compound	space group	case	measured	functional	remark	result
Ga4P3As	Pmm2	-	-	HSE06	-	calculated smallest direct gap 2.187 eV
thortveitite-type Ca2As2O7	#12	-	-	HSE06	-	calculated smallest direct gap 5.702 eV
BaAg2GeSSe3	P1	+2% uniaxial strain along [100]	-	HSE06	-	calculated smallest direct gap 1.415 eV; energy relative to the unstrained cell 1.319 meV/atom; uniaxial stress, positive in tension 0.787 GPa
Ba2AuN	R3m	-	-	GW (G0W0 from r2SCAN)	-	calculated smallest direct gap 1.306 eV
Al5C3N	#186	+1.5% (10-10) biaxial strain	-	evGW0@r2SCAN	-	calculated smallest direct gap 2.543 eV
BeCdZn2S4	#160	(0001) plane strained biaxially by +3%, remaining dimensions unchanged	-	DSH	-	calculated smallest direct gap 3.398 eV
Pb3MgSnS5	#160	-	-	LC-ωPBE	-	calculated smallest direct gap 4.536 eV
BeZn3S2Se2	Pm	-	-	r2SCAN	-	calculated smallest direct gap 2.430 eV
ordered Cu2Sn0.5Si0.5S3	#8	(001) plane strained biaxially by -3.6%, remaining dimensions unchanged	unstrained Cu2Sn0.5Si0.5S3 (alloy, Cc): band gap = 1.4 eV	r2SCAN+D3(BJ)	-	calculated smallest direct gap 0.800 eV
PbBiO2F	#11	-	-	TASK	-	calculated smallest direct gap 3.906 eV
Au2Al2S3Se	C2	-	-	HSE06	-	calculated smallest direct gap 3.182 eV
Be2SSe	I-42d	-	-	r2SCAN	-	calculated smallest direct gap 3.279 eV
cooperite (PtS)	-	-0.8% (110) biaxial strain	unstrained PtS (P42/mmc): optical gap = 0.8 eV (300 K, direct)	M08-HX	-	calculated smallest direct gap 4.704 eV
YWN3	#40	-	-	r2SCAN	-	calculated smallest direct gap 2.025 eV
MgGeN2	#122	-	MgGeN2 (Pna21): band gap = 4.28 eV (film, optical transmittance)	r2SCAN	-	calculated smallest direct gap 3.163 eV
ZnHfN2	#166	-	-	revTPSS	-	calculated smallest direct gap 2.614 eV
KNaPH	P3m1	-	-	DD-r2SCANH	-	calculated smallest direct gap 2.882 eV
ordered Mg0.25Zn0.75Se0.75Te0.25	#156	-	-	HSE06	-	calculated smallest direct gap 1.519 eV
ordered RbCl0.25Br0.75	#221	uniaxially strained by +1.2% along [110]	-	HSE06	-	calculated smallest direct gap 5.496 eV; energy relative to the unstrained cell 0.261 meV/atom; uniaxial stress, positive in tension 0.170 GPa
GaSeCl	#11	at the lattice parameters of GaSCl	-	HSE06+D3	-	calculated smallest direct gap 3.580 eV
Ga2B5N6P	#160	-	-	HSE06	doubtful	calculated smallest direct gap 1.408 eV
ordered Sc0.5In0.5N	#12	uniaxially strained by +2.4% along [001]	-	r2SCAN	-	calculated smallest direct gap 1.954 eV
Cs2PtI2Br2	Pmm2	-	-	PBEsol	-	calculated smallest direct gap 1.532 eV
NaLiH4O2BrI	#6	at 4 gigapascals	-	DD-r2SCANH	-	calculated smallest direct gap 6.850 eV